Computed values

| crystal | space group | system | theory | remark | result | observed |
|---|---|---|---|---|---|---|
| TiTaFeCo | F-43m | -3% biaxial strain in the (001) plane | mBEEF | - | density of states within about 0.2 eV of the Fermi level 0.639 states/eV per atom; mean Fermi velocity 3.433 10⁵ m/s; spin polarisation near the Fermi level 53.67 %; largest spin moment on one atom 1.350 μB | - |
| LaY$_{2}$Zn$_{6}$Al$_{6}$ | Fmmm | - | PBEsol | - | computed band gap 0.00 eV | - |
| C10H8N2S2 | P21/c | - | HSE06+D3 | - | volume 11.0 Å³/atom | volume = 10.94 Å³/atom (153 K, diffraction) |
| CH8N4O4S | P-1 | - | rVV10 | doubtful: the cell isn't fully relaxed | computed band gap 5.10 eV | - |
| W2CrSe4Te2 | P3m1 | - | rev-vdW-DF2 | - | volume 22.3 Å³/atom | - |
| Ga$_{5}$Al$_{3}$N$_{4}$As$_{4}$ | R3m | - | SevenNet-0 (machine-learned potential) | - | lowest optical phonon at the zone centre (negative if imaginary) 28.38 cm⁻¹ | - |
| SnGe3O8 | C2/m | +2% uniaxial strain along [100] | PBEsol | - | electron effective mass 0.21 m_e | - |
| TaW$_{3}$S$_{4}$Se$_{4}$ | Imm2 | -2.4% biaxial strain in the (010) plane, other dimensions held | HISS | - | density of states within about 0.4 eV of the Fermi level 0.229 states/eV per atom | - |
| BaNi4O7 | P63/m | - | PBEsol | - | volume 11.8 Å³/atom | - |
| BaPbAl4Se4Te4 | C222 | - | HSE06 | - | computed smallest direct gap 2.792 eV | - |
| LiCuAg$_{3}$Zn$_{4}$ | Imm2 | +1% biaxial strain in the (010) plane | r²SCAN | - | volume 14.9 Å³/atom | - |
| Co$_{2}$Ti$_{3}$Al$_{3}$ | P4/mmm | - | r²SCAN | without LO-TO splitting | highest zone-center phonon 353 cm-1 | - |